Formula; Space group; System; Functional; Remark; Result; measured
Co8IrTa2Al; Cm; -; PET-OMat-S (machine-learned potential); without LO-TO splitting; highest zone-center phonon frequency 347 cm-1; -
NiPt7; P2/m; -; MEAM (force field); without LO-TO splitting; highest zone-center phonon frequency 206 cm-1; -
ZrSiO4; P-4m2; -; LAK; -; mean electron effective mass 0.37 m_e; -
InAlN2; Pmn21; -; DFT-PBEsol; -; lowest optical phonon at the zone centre (negative if imaginary) 99.66 cm⁻¹; -
LaCu2InO4; C2/m; +2% biaxial strain in the (001) plane; HSE03; -; calculated band gap 1.91 eV; -
L12 Ni3Mn; Pm-3m; -; DFT-PBEsol; -; volume 10.8 Å³/atom; volume = 11.60 Å³/atom (diffraction)
BaTiS3; P4mm; -; DFT-PBE; -; formation energy -1.63 eV/atom; -
AlBSb2; P3m1; -; DFT-PBE; -; density of states at the Fermi level 0.079 states/eV per atom; -